Formula  Space group  System  Method  Remark  Magnetization M [μB/atom]  experiment
Y-Fe-Ag compound Y2FeAg  P4/mmm  -  LDA (VWN)  -  0.00  -
MnSeTe  -  sheet, two layers, parallel, Se over Se  hybrid DFT (HSE06)  -  1.02  -
wolframite-type MnMoO4  -  -  r2SCAN0  not the ground state  0.83  -
Mn-Co-Al compound MnCo2Al4  P4/mmm  -  DFT (r2SCAN)  not the ground state; doubtful  0.33  -
Ti-Mn-Cr compound Ti4MnCr  Cmme  2 + 2 superlattice  v2-sregTM  -  0.30  -
Fe-Co-Zn compound FeCo2Zn  Fm-3m  -  PBEsol+SOC  -  1.19  -
Cr-Co-Cu-In compound CrCoCuIn  P4/nmm  1 + 1 superlattice  WC  -  0.84  -
Mn-Co-Sn compound Mn2CoSn  F-43m  -  DFT (r2SCAN)  -  2.05  saturation moment per atom 0.745 μB (polycrystal, 5 K, SQUID)
Ti-Co-Al compound TiCo2Al2  R3m  -  DFT (r2SCAN)  -  0.38  -
CsNiS2  R-3m  -  WC  -  0.23  -
Ir-Co compound IrCo3  Imm2  -  HSE12s  -  1.89  -
NpAlGa  P6/mmm  1 + 1 superlattice  r2SCAN-L  -  1.23  -
MnCoRu4Sb2 (manganese cobalt ruthenium antimonide)  P4/mmm  1 + 1 superlattice  DFT (LDA)  -  0.65  -
CoCuF4 (cobalt copper fluoride)  Cmmm  1 + 1 superlattice  v2-sregTM  -  0.67  -
FeNiGe2  P6/mmm  2 + 2 superlattice  optB86b-vdW  -  0.32  -
Fe-Ni-Pd compound Fe2Ni5Pd5  Pmma  2 + 2 superlattice  DFT-PBEsol  -  0.89  -
Ni-Pt compound Ni3Pt  I4/mmm  -  DFT (LDA)  -  0.54  Ni0.75Pt0.25 (alloy): saturation moment per atom 0.44 μB
AgAuCu2Co2Sn2  Pmmm  2 + 2 superlattice  DFT (LDA)  -  0.10  -
Tm-Cd compound TmCd3  Pm-3m  -  hybrid DFT (HSE06)  -  0.28  -
Mn2SSe2  -  sheet, two layers, turned 180°, Se over S  r2SCAN+rVV10  -  1.60  -
ordered Sc2MnFeSi1.5Ge0.5  Pm  2 + 2 superlattice  r2SCAN+rVV10  -  0.97  -
Fe3Co3Pt2  P21/m  2 + 2 superlattice  DFT-PBEsol  -  1.69  -
U2SOTe2  P-4m2  1 + 1 superlattice  DFT (r2SCAN)  -  0.67  -
Hf-Pt-Co compound HfPtCo4  F-43m  -  DFT-PBEsol  -  0.91  -